1. α-cristobalite silica: HSE06@PBE calculated largest gap near E$_F$ 7.369 eV, calculated HOMO-LUMO energy gap ΔE$_{HL}$ 7.369 eV [measured: SiO2 (phase not stated): band gap 8.95 eV]
2. CsKAgGaF6 (space group F-43m): GGA-PBE Debye temperature (elastic) 190.9 K
3. ordered WS$_{0.5}$Se$_{1.5}$ (space group C2/m, #12), sheet, 2-layer stack: DFT-LDA E$_{vac}$ − E$_{CBM}$ 4.27 eV
4. Cd2Hg3Se2Te3 (space group Cm), (010) surface, 9.2 Å film: r²SCAN surface energy σ 0.20 J/m²
5. SrLaGaO4 (space group Imm2), neutral Ga-on-Sr antisite, under -1.5% of biaxial strain in the (100) plane, 35-atom cell: HSE06@PBE calculated largest gap near E$_F$ 2.459 eV, calculated HOMO-LUMO energy gap ΔE$_{HL}$ 1.573 eV, total spin magnetic moment of the cell 1 μ_B, largest local magnetic moment (spin contribution) 0.302 μ_B
6. zinc-blende InP (space group F-43m), (110) surface, 14.5 Å film: PBE+D4 ionization potential 5.29 eV [measured: ionisation energy 5.85 eV ((110) face, photoemission)]
7. BN (space group Fmm2), sheet, 2 layers: DFT-LDA energy of cleavage 0.15 J/m²
8. cubic SrF2 (space group Fm-3m), (111) surface, 13.3 Å film: GGA-PBEsol surface energy σ 0.38 J/m² [measured: surface energy 0.356 J/m² (single crystal, (111) face, cleavage)]
9. VCrBr$_3$Cl$_3$, sheet: MACE-MPA-0 (machine-learned potential) (remark: doubtful: the cell and its end members may not have kept one structure) E$_{mix}$ (reference: VCrCl$_6$ and VCrBr$_6$ sheets of the same type) 0.714 meV atom⁻¹
10. Ba$_2$IrO$_4$ (space group I4/mmm, #139), P incorporated on the O sublattice ($\mathrm{P_{O}}$) (next to 1 Ir), 1 of 20 replaced: GGA-PBEsol DOS within ~0.4 eV of E$_F$ 0.493 states/eV per atom
11. CuSe (copper(II) selenide) (space group P4/nmm, #129), sheet, 2-layer stack: r²SCAN+D3(BJ) DOS within ~0.2 eV of E$_F$ 0.721 states/eV per atom
12. ScAuGe(10-10) (space group P6$_3$mc, #186), film 7.5 angstroms in thickness: GGA-PBEsol surface energy σ 1.65 J/m²
13. PbSnSe3 (space group P3m1), sheet, 2 layers: r²SCAN+rVV10 (remark: doubtful) E$_{vac}$ − E$_F$ 5.95 eV
14. TiSi (titanium monosilicide) (space group Cmmm, #65), (100) face, film 3.6 angstroms in thickness: r²SCAN+rVV10 (remark: doubtful) DOS within ~0.2 eV of E$_F$ 0.731 states/eV per atom
15. H5P3O10 (space group P-1): DFT-LDA (remark: doubtful) hole eff. mass (directional harmonic avg.) 6.458 mₑ
16. rock-salt rubidium hydride, neutral H monovacancy ($\mathrm{V_{H}}$), supercell size: 32 atoms: GGA-PBE total spin magnetic moment of the cell 1 μ_B, largest local magnetic moment (spin contribution) 0.016 μ_B